Simulation summary

When CdSe (hexagonal, P63mc) at ambient pressure is measured, the band gap is 1.8 eV. When hexagonal CdSe (pressurized to 2 GPa) is calculated with HSE06@PBE, the calculated band gap is 1.52 eV.

When SnCs2Br5Cl (I4mm) is calculated with HSEsol (remark: doubtful: it includes the strain energy of another functional's geometry), the Cs2SnCl6–Cs2SnBr6 mixing energy (Fm-3m endmembers as reference) is 2.222 meV per atom.

In experiments on unstrained AgTi (P4/mmm), the volume is 17.17 Å³/atom (diffraction). We ran PBE+rVV10L on γ-CuTi-type AgTi (biaxially strained by +3% in the (001) plane) and found that its atomic volume is 17.6 A^3/atom.

We ran rev-vdW-DF2 on CdPb2S2Se (P-3m1) and found that its atomic volume is 25.9 A^3/atom.

When Nb2CS MAX phase (P6_3/mmc) is calculated with LDA (remark: doubtful: it includes the strain energy of another functional's geometry), the formation energy from the elements is -0.99 eV/atom.

We ran r2SCAN on HfTiNbN3 (hafnium titanium niobium nitride) (I4mm) and found that its c-axis resistivity scaling figure of merit (ρ_0λ) is 88.36 10⁻¹⁶ Ω m².

Measurements on CdF2 (Fm-3m) at ambient pressure find a volume of 13.03 Å³/atom (diffraction). When cubic CdF2 (pressurized to 5 GPa) is calculated with WC, the atomic volume is 12.6 A^3/atom.

Experimentally, ZnS (P63mc) has a hole mass of 1.4 m_e (along c, top), a shear modulus of 33.3 GPa (single crystal), a Young's modulus of 87.3 GPa (single crystal), a C11 of 122 GPa (single crystal, ultrasonic) and a C12 of 66.3 GPa. When wurtzite ZnS (P63mc) is calculated with PBEsol, the direction-averaged hole mass m_h (harmonic mean) is 0.426 m₀, the Voigt–Reuss–Hill shear modulus is 33.88 GPa, the Hill Young's modulus E_H is 88.97 GPa, the C11 is 127.0 GPa and the C12 is 60.71 GPa.

When CaLi2GeO4 (I-42m) (biaxially strained by +4.5% in the (001) plane) is calculated with HSEsol, the calculated direct gap E_g,dir is 5.809 eV.

When rocksalt LiH is calculated with GW (G0W0 from LDA), the calculated direct gap E_g,dir is 4.617 eV.

As measured, InP (F-43m) at ambient pressure has a Poisson's ratio of 0.36, a longitudinal speed of sound of 4.99 km/s and a Debye temperature of 322 K (calorimetric, low-temperature specific heat). As measured, InP (zincblende, F-43m) at ambient pressure has a transverse speed of sound of 3.1 km/s (300 K). We ran PBEsol on zinc-blende InP (F-43m) (at 2 GPa) and found that its Voigt-Reuss-Hill Poisson ratio ν_VRH is 0.315, its isotropic aggregate V_P is 4.917 km s⁻¹, its v_t (polycrystal) is 2.556 km s⁻¹ and its Θ_D (elastic) is 292.7 K.

Measurements on unstrained GaP (F-43m) find a volume of 20.24 Å³/atom (diffraction). We ran MACE-MPA-0 (machine-learned potential) on zinc-blende GaP (F-43m) (-1.5% biaxial strain in the (001) plane) and found that its atomic volume is 20.6 A^3/atom.